First-principles data

Compound	Space group	Functional	Mean atomic volume [Å³ per atom]	measured
gallium sulfide (Ga₂S₃)	R-3c	CAM-B3LYP	18	Ga2S3 (Cc): volume = 21.34 Å³/atom (294 K, diffraction)